compound  symmetry  case  measured  functional  result
rhombohedral Be₄MgSSe₄  R3m  under biaxial strain of +3% in the (101̄0) plane  -  r2SCAN  computed minimum direct energy gap 2.984 eV
monoclinic Zn₃LiKO₄  Cm  -  -  LDA  computed minimum direct energy gap 1.734 eV
C16H4F6P2Se2  P-1  -  -  HSE06+D3(BJ)  computed minimum direct energy gap 2.169 eV; hole effective mass (harmonic mean over directions) 2.187 mₑ; VRH shear modulus G 6.12 GPa; Hill-averaged Young's modulus 15.62 GPa; isotropic Poisson ratio (VRH) 0.276
monoclinic PbSnCaSrTe₄  P2/m  [010] axis strained uniaxially by +3%  -  WC  computed minimum direct energy gap 1.123 eV
NaCl-type gallium mononitride  -  under biaxial strain of -1.5% in the (110) plane  unstrained GaN (wurtzite, P63mc): band gap 3.4 eV (at Γ)  r2SCAN  computed minimum direct energy gap 3.498 eV
CaMoO4  P4/nbm  -  CaMoO4 (tetragonal scheelite, I41/a): band gap 3.79 eV (powder, UV-vis diffuse reflectance)  PBEsol  computed minimum direct energy gap 2.854 eV
C2Cl4N3P  Cmcm  at 2 GPa  -  DD-PBE0  computed minimum direct energy gap 5.978 eV
monoclinic C₁₀H₆O₆  C2/c  6 GPa  -  HSE06+D3(BJ)  computed minimum direct energy gap 3.023 eV; hole effective mass (harmonic mean over directions) 1.505 mₑ
hexagonal ScNaS₂  P6₃/mmc  -  -  HSE06  computed minimum direct energy gap 3.480 eV
Bi4SiSe8  F-43m  -  -  HSE06  computed minimum direct energy gap 1.994 eV
monoclinic Sr₄Li₄As₃P  Pm  3 GPa  -  HSE03  computed minimum direct energy gap 1.464 eV
Cd2SeTe  P3m1  +3% biaxial strain in the (11-20) plane  -  HSE06  computed minimum direct energy gap 0.734 eV; strain-induced change in total energy 11.56 meV atom⁻¹; average in-plane stress (tensile positive) 2.047 GPa